Simulation summary

Q: What does r²SCANh give for Y16PdGa15O48 (P-1, no. 2)?
A: The volume is 11.0 Å^3/atom.

Q: What does r²SCAN+rVV10 give for full-Heusler LiIrGa2?
A: The mass per unit volume is 10.37 g cm⁻³, the energy of cohesion is 4.35 eV per atom and the electronic density of states at the Fermi level N(E_F) is 0.352 per eV per atom.

Q: What does DFT-r2SCAN give for a (105)-oriented surface of Sc3GeSe2 (Immm, no. 71)?
A: The γ_surf is 0.74 J m-2.

Q: What does DFT-r2SCAN give for BeO (F-43m)?
A: The volume is 6.9 Å^3/atom.
Measurements on BeO (P63mc) find a volume of 6.90 Å³/atom (diffraction).

Task: estimate the band alignment (HSE06, as a correction to r²SCAN+U) result for a (010)-oriented surface of Ba2MoO5 (Pna21, no. 33) (against: GaAs) (remark: about 1.0 eV more on a face of like energy).
Answer: E_v(GaAs) − E_v at the HSE06 level -0.55 eV and lower of the electron and hole barriers from GaAs (HSE06, most stable facet) -0.55 eV

Task: estimate the DFT-r2SCAN result for TaNi2Cu (C2/m, no. 12).
Answer: bulk modulus 212 GPa

Task: estimate the DFT-HSE06 result for TaGe2 (P6222).
Answer: mass per unit volume 11.31 g cm⁻³ and energy above the convex hull of competing phases -18 meV/atom
As measured, TaGe2 (P6222) has a density of 11.392 g/cm³ (CrSi2 type, X-ray density).

Task: estimate the DFT-r2SCAN result for Hf6Ti2N9 (Immm, no. 71).
Answer: mass per unit volume 10.80 g cm⁻³, energy above the convex hull of competing phases 17 meV/atom, energy of cohesion 7.23 eV per atom and electronic density of states at the Fermi level N(E_F) 0.24 per eV per atom